DFT results

Experiment gives Ba2As2S5 (Pca21) a band gap of 2.02 eV (powder, diffuse reflectance). According to r2SCAN + SOC, Ba2As2S5 (Pca21) has a r2SCAN gap with the coupling of 1.54 eV.
According to r2SCAN + SOC, RbInI2 (R-3m) has a r2SCAN gap with the coupling of 2.76 eV.
According to r2SCAN + SOC, C15H14Br2O4 (P-1) has a r2SCAN gap with the coupling of 2.70 eV.
According to r2SCAN + SOC, LiTlO2 (I41/amd) has a r2SCAN gap with the coupling of 0.60 eV.
According to r2SCAN + SOC, triclinic Rb4BeO3 (P-1, no. 2) has a r2SCAN gap with the coupling of 2.29 eV.
At the r2SCAN + SOC level, monoclinic C6H4Br2ClN (P21/c, no. 14) shows a r2SCAN gap with the coupling of 3.31 eV.
According to r2SCAN + SOC, orthorhombic Cs2Pt3Se4 (Fmmm, no. 69) has a r2SCAN gap with the coupling of 1.45 eV.
According to r2SCAN + SOC, tetragonal ordered Cs0.6Li0.4Br0.6Cl0.4 (I4/mmm, no. 139) has a r2SCAN gap with the coupling of 5.04 eV.
At the r2SCAN + SOC level, orthorhombic K3ClF2 (Immm, no. 71) shows a r2SCAN gap with the coupling of 5.91 eV.
According to r2SCAN + SOC, monoclinic Ca2LaTaO6 (Pc, no. 7) has a r2SCAN gap with the coupling of 4.53 eV.
At the r2SCAN + SOC level, CsK2BP2 (C2/c) shows a r2SCAN gap with the coupling of 2.12 eV.
According to r2SCAN + SOC, ThOBr (R-3m) has a r2SCAN gap with the coupling of 1.00 eV.
At the r2SCAN + SOC level, Ca4Cu3Zn2P5 (P63/mmc) shows a r2SCAN gap with the coupling of 0.09 eV.
At the r2SCAN + SOC level, tetragonal Sr3AlHO4 (I4/mcm, no. 140) shows a r2SCAN gap with the coupling of 5.20 eV.
According to r2SCAN + SOC, trigonal lead bromide iodide (PbIBr) (P3m1, no. 156) has a r2SCAN gap with the coupling of 2.04 eV.
According to r2SCAN + SOC, ThOI (R-3m) has a r2SCAN gap with the coupling of 0.67 eV.